Q: What does HSE06@PBE give for a 2D slab of ordered AlSe0.5S0.5 (biaxially strained in plane by +2%)?
A: The computed energy band gap is 2.71 eV.

Task: estimate the rev-vdW-DF2 result for orthorhombic ordered Ta0.5Nb0.5O2 (#47) (-0.5% [010] uniaxial strain).
Answer: computed energy band gap 0.00 eV

Q: What does optB86b-vdW give for a sheet of MnPSe3 (remark: not the ground state)?
A: The computed energy band gap is 0.00 eV.

Task: estimate the PBEsol result for WN (P63/mmc) (+3% biaxial strain in the (0001) plane).
Answer: computed energy band gap 0.00 eV

Q: What does PBEsol0 give for antiperovskite Ca3PbO (#221) (+2% axial strain along [110] at fixed cross-section)?
A: The computed energy band gap is 0.35 eV.

Task: estimate the r²SCAN result for rhombohedral HfVCN (#160).
Answer: computed energy band gap 0.00 eV

Task: estimate the PBEsol result for monoclinic Cd2SeSO6 (#6) (lattice parameters set to Pb2SeSO6 values).
Answer: computed energy band gap 1.86 eV

Task: estimate the HSE06@PBE result for a sheet of Bi3SbTe6 (+2.4% uniaxial strain along a shortest lattice vector, other dimensions held).
Answer: computed energy band gap 1.12 eV

Q: What does PBEsol give for monoclinic ZnReS4 (#10) (P = 12 GPa)?
A: The computed energy band gap is 0.00 eV.

Q: What does HSE06@PBE give for orthorhombic yttrium monoaluminate (YAlO3) (#74) (+2% isotropic strain within the (001) plane)?
A: The computed energy band gap is 6.35 eV.

Q: What does PBE0@PBE give for tetragonal Pb2GaSbO6 (#123) (-1% isotropic strain within the (100) plane)?
A: The computed energy band gap is 2.44 eV.

Task: estimate the WC result for tetragonal ordered In0.5Al0.5Sb (#115) (P = 8 GPa).
Answer: computed energy band gap 0.72 eV

Q: What does PBE give for monoclinic CoAgCu2 (#12)?
A: The computed energy band gap is 0.00 eV.

Task: estimate the GW (G₀W₀@PBEsol) result for zinc-blende aluminium arsenide.
Answer: computed energy band gap 1.97 eV
Measurements on AlAs (F-43m) find a band gap of 2.17 eV (300 K).

Q: What does SCAN give for Cs4CdPb3Br12 (Im-3m)?
A: The computed energy band gap is 1.93 eV.

Q: What does PBE0@PBE give for a 2D slab of indium(II) sulfide (InS) (lattice parameters set to InSe values)?
A: The computed energy band gap is 2.68 eV.

Task: estimate the PBE result for LaMnCo (Imma) (+3% biaxial strain in the (001) plane).
Answer: computed energy band gap 0.00 eV

Q: What does GW (G₀W₀@PBE) give for B3 beryllium telluride?
A: The computed energy band gap is 2.86 eV.
In the lab, it shows a band gap of 2.7 eV (zincblende).

Q: What does r²SCAN give for monoclinic SnZnSi2O6 (#15) (ε_biax = +2.25% in the (100) plane, all other strains zero)?
A: The computed energy band gap is 3.62 eV.

Task: estimate the TPSS result for cubic ordered Mg0.75Cd0.25O (#221).
Answer: computed energy band gap 1.18 eV

Task: estimate the PBE+D3 result for monoclinic ordered In0.5Ga0.5P (#8).
Answer: computed energy band gap 0.99 eV
Measurements on In0.5Ga0.5P (phase not stated) find a band gap of 1.8 eV.

Q: What does HSE06 give for AlTaO4 (P-421m)?
A: The computed energy band gap is 5.07 eV.

Task: estimate the LDA result for rhombohedral PbSnI4 (#166).
Answer: computed energy band gap 1.78 eV

Q: What does PBEsol give for tetragonal SnWSe5 (#107)?
A: The computed energy band gap is 0.00 eV.

Q: What does LDA give for Ga2B2N3As (Pmm2) (at 6 GPa)?
A: The computed energy band gap is 0.77 eV.

Task: estimate the GW (G₀W₀@PBE) result for 2H-PbI2 (P-3m1) (-1.5% biaxial strain in the (0001) plane).
Answer: computed energy band gap 3.10 eV
Experiment gives unstrained PbI2 (P-3m1) a band gap of 2.34 eV (298 K).

Task: estimate the MS2 result for trigonal WZr7N8 (#164).
Answer: computed energy band gap 0.00 eV

Task: estimate the PBE result for orthorhombic CoFe (#65) (-1% [001] uniaxial strain).
Answer: computed energy band gap 0.00 eV
In experiments on unstrained CoFe (phase not stated), the band gap is 0 eV (metallic, no gap).

Task: estimate the PBE result for orthorhombic Sr4Bi2PN (#38).
Answer: computed energy band gap 0.00 eV

Task: estimate the LAK result for SrHfRu2Ge2 (Pmn21) (+2% uniaxial strain along [010]).
Answer: computed energy band gap 0.00 eV

Q: What does HSE06@PBE give for Sr2BiNbO6 (Amm2)?
A: The computed energy band gap is 4.44 eV.

Task: estimate the PBEsol result for tetragonal MnFePtNi5 (#123) (ε_biax = -3% in the (100) plane, all other strains zero).
Answer: computed energy band gap 0.00 eV